DFT results

r2SCAN+rVV10 gives Sr₂Pd₂Sb (No. 15) a calculated bandgap energy of 0.00 eV.
HSE gives Ho3GaSe2 (Immm) (remark: 4f levels left out) a calculated bandgap energy of 0.00 eV.
GW (G₀W₀@HSE06) gives Dy2Se3 (Pnma) (start: HSE06) (remark: 4f levels left out) a calculated bandgap energy of 1.33 eV.
When LaLuO3 (Pnma) is measured, the optical gap is 5.6 eV (at an unstated temperature, on a single crystal). HSE gives orthorhombic lanthanum lutetium oxide a calculated bandgap energy of 6.37 eV.
r2SCANh predicts that Sr₂₄W₇SeO₄₈ (No. 2) has a calculated bandgap energy of 4.37 eV.
r²SCAN gives WMo₇ (No. 123) a calculated bandgap energy of 0.00 eV.
When SrSb2O6 (P-31m) is measured, the band gap is 5.0 eV (powder, optical). HSE predicts that rosiaite-type strontium metaantimonate has a calculated bandgap energy of 4.90 eV.
G0W0 with spin-orbit coupling gives SiSeS (No. 14) a calculated bandgap energy of 4.45 eV.
HSE gives NaCuTiS₃ (No. 62) a calculated bandgap energy of 0.93 eV.
HSE predicts that Ca₂Bi₂Se₅ (No. 164) has a calculated bandgap energy of 1.81 eV.
In experiments on SnS (phase not stated), the band gap is 1.1 eV (indirect, bulk). HSE gives TlI-type tin(II) sulfide a calculated bandgap energy of 0.58 eV.
DD-RSH-CAM with spin-orbit coupling predicts that Cu₂HfSe₃ (No. 12) has a calculated bandgap energy of 1.33 eV.
HSE predicts that NaCuHf2Se5 (Cmcm) has a calculated bandgap energy of 1.26 eV.
Measurements on Sr2PbO4 (Pbam) find an optical gap of 1.75 eV (roughly, at room temperature, by diffuse reflectance, on a powder). DD-RSH-CAM with spin-orbit coupling predicts that strontium orthoplumbate (No. 55) has a calculated bandgap energy of 3.64 eV.
HSE predicts that SrLa₂Se₄ (No. 122) has a calculated bandgap energy of 2.66 eV.
r2SCAN+rVV10 predicts that BaGa2As2 (P2/m) has a calculated bandgap energy of 0.28 eV.